DFT results

Task: estimate the r2SCAN+U result for cubic perovskite NiLaO3.
Answer: 400–700 nm absorption cross section per volume of a sphere in water in the small-particle limit 15 μm²/μm³ and 700–1350 nm absorption cross section per volume of a sphere in water in the small-particle limit 23 μm²/μm³

Q: What does r2SCAN+rVV10 give for TlCeS2 (R-3m)?
A: The size of the spin moment per cerium atom with spin-orbit interaction included is 0.98 μ_B and the total spin mag. moment incl. SO coupling is 0.99 μB per formula unit.

Task: estimate the r2SCAN+rVV10 result for C10H8Br2N2Pd (C2/c).
Answer: cell volume per atom 11.5 Å^3/atom
In experiments on it, the volume is 11.84 Å³/atom (150 K, diffraction).

Task: estimate the r2SCAN+rVV10 result for IrTh2Br2 (R-3m).
Answer: 400–700 nm absorption cross section per volume of a sphere in water in the small-particle limit 8.4 μm²/μm³ and 700–1350 nm absorption cross section per volume of a sphere in water in the small-particle limit 11 μm²/μm³

Task: estimate the DFT (r2SCAN) result for AgAu2Sb (Pmmm).
Answer: calculated band gap with SOC 0.00 eV

Q: What does DFT (r2SCAN) give for La5Al (C2/m)?
A: The d ln M/d ln V is 5.07 and the bulk modulus B is 24.7 GPa.

Task: estimate the hybrid DFT (HSE06) result for Li2CoC2O6 (P21/c).
Answer: calculated band gap 4.87 eV

Task: estimate the r2SCAN+rVV10 result for H5As3O10 (P-1).
Answer: average QTAIM charge of H 0.66 e, average QTAIM charge of As 2.89 e and average QTAIM charge of O -1.20 e

Task: estimate the DFT (r2SCAN) result for PdRh3Ca2Ge4 (P-4m2).
Answer: distance between the nearest rhodium and germanium atoms 2.43 Å, distance between the nearest palladium and germanium atoms 2.50 Å and distance between the nearest calcium and rhodium atoms 3.21 Å

Q: What does r2SCAN+rVV10 give for La3Te2S2 (C2/m)?
A: The calculated band gap is 0.00 eV.

Task: estimate the DFT (r2SCAN) result for TaMnGe (P-62m).
Answer: intraband plasma frequency 2.37 eV, Fermi velocity v_F (rms) 2.87 ×10⁵ m/s, product of resistivity and mean free path 26.5 ×10⁻¹⁶ Ω m², smallest principal plasma frequency 2.36 eV, maximum plasma energy ħω_p 2.38 eV and ρλ product along the best axis 26.0 ×10⁻¹⁶ Ω m²

Q: What does r2SCAN+U+rVV10 give for Mo3SCl7 (P3m1)?
A: The depth of the other spin channel's band edge below the valence band maximum is 0.39 eV and the absolute difference between majority- and minority-spin CBM energies is 0.02 eV.

Q: What does hybrid DFT (HSE06) give for Bi2V3(PO4)6 (P1)?
A: The largest absolute integrated magnetization in any V atomic sphere is 1.51 μ_B.

Q: What does DFT (r2SCAN) give for ZnPd6Hf (P4/mmm)?
A: The interband imaginary permittivity ε″ at 0.5 eV is 34, the interband imaginary permittivity ε″ at 0.75 eV is 31, the interband imaginary permittivity ε″ at 1 eV is 28, the interband imaginary permittivity ε″ at 1.25 eV is 24, the interband imaginary permittivity ε″ at 1.5 eV is 19 and the interband imaginary permittivity ε″ at 2 eV is 30.

Q: What does DFT (r2SCAN) give for Sn2RhY (Cmcm)?
A: The Bader volume averaged over Y sites is 16.5 Å^3, the Bader volume averaged over Rh sites is 22.1 Å^3 and the Bader volume averaged over Sn sites is 24.2 Å^3.

Task: estimate the DFT (r2SCAN) result for CaZn9In2 (R-3m).
Answer: unscreened Drude plasma energy 5.99 eV, lowest bare plasma energy over all polarisations 5.46 eV, lowest volume plasmon energy E_p 11.68 eV, negative of the ratio of the real to the imaginary part of the permittivity at 633 nm 0.71, absorptance averaged over the solar spectrum in the opaque limit 21 % and luminous transmittance of a 10 nm thick film 10 %